Simulation summary

SevenNet-l3i5 (machine-learned potential) gives Ba2FeI6 (Fm-3m) an E_form of -1.20 eV per atom.

DFT-LDA gives LaYSc2O6 (I-42m) a calculated direct band gap of 3.233 eV.

PBEsol+U predicts that 4H-ZnS (P63mc) (+1.5% biaxial strain in the (0001) plane) has a calculated direct band gap of 2.186 eV. Measurements on unstrained ZnS (4H, P63mc) find a band gap of 3.85 eV.

PET-OMat-S (machine-learned potential) predicts that InBSb2 (P3m1) has an E_form of 0.42 eV per atom.

GGA-PBE predicts that MgCd2S2Se (P3m1) has an E_form of -0.85 eV per atom.

MACE-MPA-0 (machine-learned potential) gives Mg3FeTe4 (P-4m2) (+3.6% biaxial strain in the (110) plane) a strain energy of 10.68 meV per atom and an average in-plane stress (tensile positive) of 1.436 GPa.

HSEsol gives LiFeS2O8 (C2/m) (+1.5% biaxial strain in the (100) plane) a magnetization M of 0.42 Bohr magnetons per atom.

GFN1-xTB (tight binding) gives Al3PAs2 (P3m1) a lowest optical-branch frequency at the BZ center (negative for an imaginary mode) of 45.49 cm⁻¹.

B3LYP gives Ge5Si3 (Cm) (-3% uniaxial strain along [010]) (remark: doubtful: it includes the strain energy of another functional's geometry) a strain energy of 13.23 meV per atom.

PBE0 gives NaFeF3 (Cmcm) (spins alternating (110) planes) a largest atomic spin magnetic moment of 3.503 μB. As measured, NaFeF3 (Pnma) has an ordered moment of 4.246 μB (for Fe, 2 K, neutron powder diffraction).

GGA-PBEsol predicts that ZrTi3O8 (C222) (+2.4% biaxial strain in the (100) plane) has a largest O–ligand distance in the first coordination shell of 2.128 Å and a lattice strain Δd/d_0 of the (100) planes of -2.752 %.

GGA-PBE gives C54 TiSi2 (+1% uniaxial strain along [001]) (remark: doubtful) a strain energy of 1.640 meV per atom.

GGA-PBE predicts that RuCu2 (I4/mmm) has a cell volume per atom of 12.7 Å³/atom.

PET-OMat-S (machine-learned potential) gives Mg2STe (P3m1) a lowest optical-branch frequency at the BZ center (negative for an imaginary mode) of 58.83 cm⁻¹.

PET-OMAD-S (machine-learned potential) gives TaGe (F-43m) a cell volume per atom of 24.1 Å³/atom.

r²SCAN+rVV10 gives V2TaNbO8 (Pm) (no spin) a calculated energy band gap of 0.00 eV.

r²SCAN gives Ba10InAl10Bi (Pmm2) (+2.4% biaxial strain in the (001) plane) a lattice parameter along the a axis of 6.220 Å, a lattice parameter b of 11.55 Å, a c-axis lattice parameter of 10.43 Å, a density of 4.358 g/cm³, a mean nearest-neighbour distance of 3.189 Å and a minimum first-shell coordination distance d_min of Bi of 3.544 Å.

DFT-LDA predicts that NaInSi2O6 pyroxene (remark: doubtful: it includes the strain energy of another functional's geometry) has an E_form of -2.73 eV per atom.

GGA-PBEsol predicts that NiZnSb (F-43m) has a density of 8.123 g/cm³, a mean nearest-neighbour distance of 2.537 Å, a lattice parameter along the a axis of 5.858 Å and a mean Zn-site bond distance (CN = 4) of 2.537 Å.

DFT-LDA gives InGa2YN4 (P-42m) a cell volume per atom of 13.5 Å³/atom.

GGA-PBE predicts that a 2D sheet of PbSn3O4 has a lattice parameter along the a axis of 4.103 Å, a lattice parameter b of 7.360 Å, a mean nearest-neighbour distance of 2.227 Å and a height difference Δz between the highest and lowest atoms of 2.412 Å.

PBE+U gives Eu3Ru6Al2 (Im-3m) an E_form of 0.03 eV per atom.

GGA-PBEsol predicts that La2NiO4 (Fmmm) (-2.4% biaxial strain in the (110) plane) has a largest atomic spin magnetic moment of 1.162 μB, a strain energy of 11.73 meV per atom and an average in-plane stress (tensile positive) of -6.026 GPa. As measured, unstrained La2NiO4 (phase not stated) has an ordered moment of 1.68 μB (for Ni, neutron diffraction).

MACE-MPA-0 (machine-learned potential) gives Ta2Si3C5 (R3m) an elastic stiffness coefficient c11 of 211.5 GPa, an elastic stiffness coefficient c12 of 217.1 GPa, an elastic stiffness coefficient c13 of 126.7 GPa, an elastic stiffness coefficient c33 of 342.1 GPa and an elastic stiffness coefficient c44 of -820.8 GPa.